First-principles data

wurtzite zinc sulfide, +1% isotropic strain within the (0001) plane
functional: DFT-PBEsol
electron effective mass m*: 0.17 m_e
experimental value: unstrained ZnS (P63mc): electron mass 0.28 m_e (experimental value quoted from Madelung's 1992 compilation)

half-Heusler ScNiSb, 10 GPa
functional: DFT-r2SCAN
electron effective mass m*: 0.77 m_e

GeSiO₄ [I4̄]
functional: DFT-r2SCAN
electron effective mass m*: 0.54 m_e

K2Te [Fm-3m]
functional: DFT-PBEsol
electron effective mass m*: 0.29 m_e

NaInO₂ (sodium indate) [P6₃/mmc]
functional: DFT-PBE
electron effective mass m*: 0.22 m_e

CdTe (cadmium telluride), +1% isotropic strain within the (001) plane
functional: DFT-PBEsol
electron effective mass m*: 0.05 m_e
experimental value: unstrained CdTe (F-43m): electron mass 0.11 m_e (298 K)

Li2PdO2 [Immm]
functional: DFT-PBEsol
electron effective mass m*: 0.84 m_e

Al₃BN₄ [Cm]
functional: DFT (LDA)
remark: doubtful
electron effective mass m*: 0.73 m_e

zinc-blende SiGe [F-43m]
functional: DFT (LDA)
electron effective mass m*: 0.26 m_e

CaC2-type barium peroxide, 2.5 GPa
functional: DFT (LDA)
electron effective mass m*: 0.53 m_e

cubic boron arsenide [F4̄3m], 10 GPa
functional: revPBE
electron effective mass m*: 0.29 m_e

K2CdCl4 [I4/mmm]
functional: vdW-DF2
electron effective mass m*: 0.49 m_e

cesium silver antimony chloride double perovskite [Fm3̄m]
functional: DFT (LDA)
electron effective mass m*: 0.34 m_e

Ge₂STe [R3m], +1% isotropic strain within the (0001) plane
functional: GLLB-SC
electron effective mass m*: 0.32 m_e

zinc blende silicon carbide, +1.8% shear deformation between [001] and [110]
functional: PBE+D2
remark: doubtful
electron effective mass m*: 0.29 m_e
experimental value: unstrained SiC (zincblende, F-43m): electron mass 0.31 m_e

rutile GeO2 [P42/mnm], at 6 GPa
functional: r2SCAN+D3(BJ)
electron effective mass m*: 0.27 m_e